Calculated properties

## ZnBa2S3 [Cmc21, no. 36]
DFT-r2SCAN results
volume: 27.1 A^3/atom
measured: ZnBa2S3 (Pnma): volume = 26.74 Å³/atom (diffraction)

## K2Zn3SiAs4 [C222]
DFT-HSE06 results
volume: 23.9 A^3/atom

## Li3Ni4F18 [P1]
r²SCAN+U results
volume: 10.3 A^3/atom

## Pd2GaBr7 [P-1]
r²SCAN+rVV10 results
volume: 29.8 A^3/atom

## ScOBr [Pmmn, no. 59]
r²SCAN+D4 results
volume: 20.4 A^3/atom
measured: volume = 20.36 Å³/atom (293 K, diffraction)

## ramsdellite MnO2 [Pnma]
r²SCAN+U results
volume: 10.0 A^3/atom
measured: volume = 9.87 Å³/atom (diffraction)

## AuLi5O4 [Fddd, no. 70]
DFT-r2SCAN results
volume: 10.1 A^3/atom

## SrGe4O9 [P321, no. 150]
DFT-HSE06 results
volume: 12.8 A^3/atom
measured: volume = 12.60 Å³/atom (293 K, diffraction)

## AuRb3O2 [P42/mnm, no. 136]
r²SCAN+rVV10 results
volume: 24.6 A^3/atom

## Au2EuSi2 [I4/mmm, no. 139]
DFT-PBE results
volume: 19.5 A^3/atom
measured: volume = 19.26 Å³/atom (diffraction)

## V3Mn2O8 [R-3, no. 148]
r²SCAN+U results
volume: 11.4 A^3/atom

## cubic CoSe2 [Pa-3, no. 205]
DFT-r2SCAN results
volume: 17.0 A^3/atom
measured: volume = 16.76 Å³/atom (diffraction)